First-principles data

Task: estimate the DD-RSH-CAM result for K2ScBO4 (I-4).
Answer: calculated band gap 7.48 eV

Q: What does DFT (LDA) give for Ga4PAs2Bi (Amm2)?
A: The calculated band gap is 0.00 eV.

Task: estimate the hybrid DFT (HSE06) result for Al3PAs2 (Imm2) (+3% biaxial strain in the (001) plane).
Answer: calculated band gap 1.84 eV

Q: What does hybrid DFT (HSE06) give for HfTaGa (P4/nmm)?
A: The calculated band gap is 0.00 eV.

Q: What does AM05 give for MgZrN2 (I41/amd) (-2% equibiaxial strain in (001))?
A: The calculated band gap is 0.51 eV.

Q: What does HSE06+D3(BJ) give for Ti2GeAsTe2 (P-4m2) (fixed Ti2SiAsTe2 cell)?
A: The calculated band gap is 0.00 eV.

As measured, WSSe (P3m1) has an optical gap of 1.9 eV (film, 1 layer, 0 K, photoluminescence).
Q: What does hybrid DFT (HSE06) give for WSSe (C2/m)?
A: The calculated band gap is 0.00 eV.

Q: What does WC give for Al2C (P-3m1)?
A: The calculated band gap is 0.00 eV.

Task: estimate the vdW-DF3-opt2 result for Nb3W (Pm-3n) ([001]–[110] shear strain: +1.12%).
Answer: calculated band gap 0.00 eV

Task: estimate the DSH result for Sr2MgH6 (P-3m1).
Answer: calculated band gap 4.42 eV

As measured, SrSe (Fm-3m) has a band gap of 3.81 eV (NaCl type, single crystal, 2 K, indirect, X conduction band to Γ valence band).
Task: estimate the WC result for NaCl-type strontium selenide.
Answer: calculated band gap 2.38 eV

Task: estimate the DFT (r2SCAN) result for GaPOS3 (P1).
Answer: calculated band gap 3.36 eV

Task: estimate the r2SCAN+rVV10 result for CrSbF6 (R-3).
Answer: calculated band gap 2.89 eV

Task: estimate the HISS+SOC result for In2Te (Cmcm).
Answer: calculated band gap 0.00 eV

Task: estimate the DFT (LDA) result for MgAg2SiSe4 (I-42m) (-3% axial strain in the [001] direction).
Answer: calculated band gap 0.54 eV

Q: What does HISS give for SrHfPd2 (P4/mmm)?
A: The calculated band gap is 0.00 eV.

In experiments on Ti (hexagonal), the band gap is 0 eV (a metal, no gap).
Task: estimate the DFT (LDA) result for face-centered cubic titanium.
Answer: calculated band gap 0.00 eV

Q: What does hybrid DFT (HSE06) give for LaCuTe (P-6m2) (fixed LaPdTe cell)?
A: The calculated band gap is 0.00 eV.

Q: What does hybrid DFT (HSE06) give for Mg2Cd (C2/c)?
A: The calculated band gap is 0.00 eV.

Task: estimate the hybrid DFT (HSE06) result for Cs4Au2PAs (Amm2).
Answer: calculated band gap 1.44 eV

Experimentally, Se (rhombohedral (Se6 rings), R-3) at ambient pressure has a band gap of 1.9 eV.
Task: estimate the HSE06+D3 result for rhombohedral selenium (R-3) (at 6 GPa).
Answer: calculated band gap 1.71 eV

In experiments on Zn2TiO4 (cubic inverse spinel, Fd-3m), the optical gap is 3.56 eV (direct Tauc plot, phase assigned within multiphase powder, diffuse reflectance Tauc plot).
Task: estimate the HISS result for Zn2TiO4 (zinc orthotitanate) (Imma).
Answer: calculated band gap 4.03 eV

Q: What does hybrid DFT (HSE06) give for Al4NPAs2 (Pm)?
A: The calculated band gap is 0.41 eV.

In the lab, unstrained CaO (Fm-3m) shows a band gap of 7.03 eV.
Q: What does hybrid DFT (HSE06) give for CaO (quicklime) (-2% equibiaxial strain in (110))?
A: The calculated band gap is 5.16 eV.

Task: estimate the GLLB-SC result for HgF2 (Pnma) (+2% uniaxial strain along [100]).
Answer: calculated band gap 2.86 eV

Measurements on unstrained GeTe (R3m) find an optical gap of 0.8 eV (crystalline, approximate absorption edge, probably Burstein-shifted above the true gap).
Q: What does DFT (PBEsol) give for α-germanium telluride ([11-20]–[1-100] shear strain: +5.4%)?
A: The calculated band gap is 0.00 eV.

Experiment gives Ag2Te (P21/c) a band gap of 0.06 eV.
Task: estimate the DFT (LDA) result for Ag2Te (silver telluride) (P63/mmc).
Answer: calculated band gap 0.00 eV

Q: What does PBEsol0+SOC give for RbCdInI6 (P312)?
A: The calculated band gap is 2.97 eV.

Task: estimate the DD-PBE0 result for CsSnF2Br (Cm) (+1.5% uniaxial deformation along [010], cell otherwise fixed).
Answer: calculated band gap 5.16 eV

Q: What does HISS give for Ta2Nb2Pt (Cm) (+2.4% uniaxial strain along [010])?
A: The calculated band gap is 0.00 eV.

Task: estimate the r2SCAN+rVV10 result for ordered Ge0.125Si0.875 (P-4m2) (-4.5% axial strain in the [001] direction) (remark: doubtful: the gap is so narrow that the bands may be crossed or inverted).
Answer: calculated band gap 0.03 eV

Q: What does QSGW give for GaAlInB2N5 (Cm)?
A: The calculated band gap is 3.85 eV.